Simulation summary

ZrTiSe4 in Pmmn | MACE-MPA-0 (machine-learned potential) | V/N: 30 A^3/atom [measured: ZrTiSe4 (P2/m): volume = 23.13 Å³/atom (diffraction)]
Ga6AlP7 in R3m, +3% axial strain in the [11-20] direction | GFN1-xTB (tight binding) | V/N: 23 A^3/atom
Pb2TiSnO6 in Pmm2 | DFT (PBEsol) | calculated E_gap: 2.1 eV
cubic barium titanate | DFT (PBE) | formation energy from the elements: -3.1 eV atom⁻¹ [measured: BaTiO3 (P4mm): formation enthalpy = -1659.8 kJ/mol (298 K)]